DFT results

Formula  Symmetry  observed  Theory  Remark  Result
B1 barium telluride  -  a = 6.99 Å (powder, X-ray diffraction)  optB88-vdW  -  cell length a 7.021 Å
tetragonal strontium molybdate  -  longitudinal speed of sound 5.106 km/s (298 K, Hill average from single-crystal elastic constants, ultrasonic pulse), transverse speed of sound 2.83 km/s (298 K, Hill average from single-crystal elastic constants, ultrasonic pulse), Debye temperature 373 K (calorimetric, relaxation calorimetry)  PBE+D3  -  longitudinal wave velocity v_l 4.95 km s⁻¹; shear sound velocity 2.69 km s⁻¹; Debye temperature (Θ_D) 362 K
holmium orthophosphate  I41/amd  Young's modulus 170 GPa (polycrystal, 98% dense), Poisson's ratio 0.299 (polycrystal, 98% dense)  optB88-vdW  -  shear modulus of a randomly oriented polycrystal 66.3 GPa; E (polycrystalline average) 174 GPa; isotropic Poisson ratio ν 0.310; elastic stiffness constant C11 288 GPa; elastic stiffness constant C12 30.9 GPa; elastic stiffness constant C13 99.8 GPa
K2O2  Cmce  volume 19.10 Å³/atom (diffraction)  MACE-MPA-0 (a learned potential that was trained on PBE), at its own relaxed structure and not DFT's  -  volume 19.9 Å³/atom
Pb3BiV3O12  Cc  -  r2SCAN  -  cell length a 10.804 Å; lattice constant b 15.272 Å; lattice parameter c 9.350 Å
Al2W3O12  Pbcn  -  LAK  -  calculated band gap 5.17 eV
AlTi4N3  P63/mmc  highest zone-centre phonon 596 cm⁻¹ (highest Raman-active mode, E1g, Raman spectroscopy)  r²SCAN-L  without LO-TO splitting  highest-frequency Γ mode without LO–TO splitting 605 1/cm
hexagonal Mn5Si3  P63/mcm  formation enthalpy -200.83 kJ/mol (298 K)  r2SCAN  -  enthalpy of formation -0.38 eV atom⁻¹
Ba3Sr2Ti5O15  C2/m  -  LDA  -  volume 11.9 Å³/atom
EuCdGeS4  Ama2  -  B3LYP  -  μ_spin(Eu) 6.92 μ_B
graphite (C)  P63/mmc  volume 8.82 Å³/atom (diffraction)  revPBE+D3  -  volume 8.5 Å³/atom
kesterite copper zinc tin sulfide  -  -  r²SCAN+rVV10  -  cohesive energy 3.79 eV atom⁻¹
GaNb4S8  F-43m  volume 19.14 Å³/atom (293 K, diffraction)  RPBE  -  volume 20.2 Å³/atom
BaCuB2O5  C2  -  HSE06+D3  -  calculated E_g (direct) 4.12 eV
α-pentatantalum trisilicide  -  formation enthalpy -334.9 kJ/mol, or -0.4339 eV/atom  r²SCAN, corrected for spin-orbit coupling  -  enthalpy of formation -0.68 eV atom⁻¹
LaVI5O16  P21/c  volume 15.52 Å³/atom (293 K, diffraction)  MS2  -  volume 15.3 Å³/atom